In4NPAs2 (space group R3m)
functional: PET-OMat-S (machine-learned potential)
incompressibility: 58 GPa

ordered Ge$_{0.4}$Si$_{0.6}$ (space group R-3m, rhombohedral), +1.5% (11-20) biaxial strain
functional: DFT (PBE)
mean atomic volume: 22 Å³/atom

hafnia (HfO$_2$) (space group Pbca, orthorhombic)
functional: MACE-MPA-0 (machine-learned potential)
incompressibility: 176 GPa
measured: bulk modulus = 220 GPa (at room temperature, by x-ray diffraction under pressure)

marcasite iron(II) disulfide, uniaxially strained by +1.6% along [001], zero transverse strain
functional: DFT-LDA
mean NN distance: 2.184 Å
min. Fe–1NN distance: 2.184 Å
longest Fe–X distance (X = first-shell neighbor): 2.214 Å

rhombohedral perovskite BiAlO$_3$, -2.25% (0001) biaxial strain
functional: r2SCAN+D4
m$_h$* (harmonic average over directions): 1.680 m₀
total energy per atom referenced to zero strain: 16.43 meV atom⁻¹
⟨σ$_∥$⟩ (tension positive): -10.71 GPa

ordered In$_{0.5}$Al$_{1.5}$O$_3$ (space group R3, rhombohedral), +1% (0001) biaxial strain
functional: PBEsol+D3(BJ)
calculated band gap: 3.4 eV

Zr$_3$Al$_3$C$_5$ (space group P6$_3$/mmc, hexagonal)
functional: DFT (r2SCAN)
a: 3.348 Å
lattice parameter c: 27.64 Å
ρ: 5.132 g/cm^3
mean NN distance: 2.143 Å
min. Zr–1NN distance: 2.304 Å
longest Zr–X distance (X = first-shell neighbor): 2.493 Å
measured: a = 3.347, c = 27.642 Å (powder, X-ray diffraction), density = 5.02 g/cm³ (ceramic)

MoSnS4 (space group P-6m2)
functional: rev-vdW-DF2
heat of formation: -0.5 eV atom⁻¹

Ag$_2$VNbO$_6$ (space group R3, rhombohedral)
functional: DFT (PBE)
ρ: 6.246 g/cm^3
mean NN distance: 1.924 Å
a: 5.506 Å
lattice parameter c: 13.84 Å
average of the 6 shortest interatomic distances from the V site: 1.963 Å

ordered Nb$_{0.5}$Ta$_{0.5}$Al$_3$ (space group C2/m, monoclinic), -1% (001) biaxial strain
functional: PET-OMat-S (machine-learned potential)
mean atomic volume: 16 Å³/atom

ordered Al$_{0.5}$In$_{1.5}$O$_3$ (space group R3, rhombohedral), -2% (10-10) biaxial strain
functional: DFT (PBE)
lattice parameter c: 13.98 Å
ρ: 6.639 g/cm^3
mean NN distance: 1.995 Å
min. In–1NN distance: 2.102 Å
longest In–X distance (X = first-shell neighbor): 2.326 Å
out-of-plane strain normal to (10-10): 1.702 %

AuCu5Sn4Bi2 (space group Cm), -0.75% biaxial strain in the (001) plane
functional: DFT (r2SCAN)
DOS within ~0.4 eV of E$_F$: 0.362 states/eV per atom
⟨σ$_∥$⟩ (tension positive): -1.183 GPa

ordered W$_{0.5}$Mo$_{0.5}$S$_2$, two-dimensional structure, uniaxially strained by +3.2% along a shortest lattice vector
functional: Stillinger-Weber (force field)
total energy per atom referenced to zero strain: 9.404 meV atom⁻¹
uniaxial stress (tension positive): 3.268 N/m

W2NCl8 (space group P-1)
functional: r2SCAN+rVV10
calculated band gap: 0.0 eV

rubidium aluminate (RbAlO$_2$) (space group Fd-3m, cubic), keeping the KAlO$_2$ lattice
functional: HSE06@PBE
calculated minimum direct energy gap: 5.193 eV

dysprosium niobate (DyNbO$_4$) (space group I4$_1$/amd, tetragonal)
functional: MACE-MPA-0 (machine-learned potential)
mean atomic volume: 15 Å³/atom